compound & symmetry & case & functional & volume [Å³/atom] & lab value \\
\hline
zinc blende InP & F-43m, No. 216 & +2.4% strain applied along the [110] axis & r2SCAN meta-GGA & 26.0 & unstrained InP (F-43m): volume 25.41 Å³/atom (diffraction) \\
La3Au3BiSbPH3 & R3 & - & r2SCAN meta-GGA & 20.4 & - \\
GaAl2N3 & I4/mmm & +0.8% biaxial strain in the (001) plane & PET-OMAD-S (machine-learned potential) & 8.8 & - \\
ScOCl & Pmmn & - & HSE06+D3(BJ) & 18.0 & - \\
AuSrBa$_2$ & P4/mmm, No. 123 & - & r2SCAN+SOC & 45.3 & - \\
Hf$_2$MgC & P6$_3$/mmc, No. 194 & - & revTPSS & 17.9 & - \\
Cu$_7$Pd & Fm-3m, No. 225 & - & r2SCAN meta-GGA & 11.9 & - \\
Ta$_2$MnO$_6$ & C2/m, No. 12 & - & r2SCAN meta-GGA & 12.7 & Ta2MnO6 (Pbcn): volume 11.71 Å³/atom (diffraction) \\
NaK$_2$OI & P4/mmm, No. 123 & - & BLYP & 29.6 & - \\
GaPt$_4$Ba & F-43m, No. 216 & - & PET-OMat-S (machine-learned potential) & 20.0 & - \\
GaAl$_2$Pt$_9$ & P-3m1, No. 164 & - & HSE06 hybrid DFT & 14.7 & - \\
Pb$_4$SSe$_2$Te & R3m, No. 160 & at p = 4 GPa & r2SCAN+rVV10 & 27.6 & - \\
Ir$_3$Ru & Pm-3m, No. 221 & - & DFT-LDA & 13.8 & - \\
Pt2Mo-type Ni$_2$V & Immm, No. 71 & +2% strain applied along the [001] axis & DFT (PBEsol) & 11.1 & unstrained Ni2V (Immm): volume 11.57 Å³/atom (diffraction) \\
Ca2SSe & R3m & - & DFT (PBEsol) & 24.0 & - \\
Sn$_4$CuPd$_2$ & R-3m, No. 166 & - & DFT (PBEsol) & 20.4 & - \\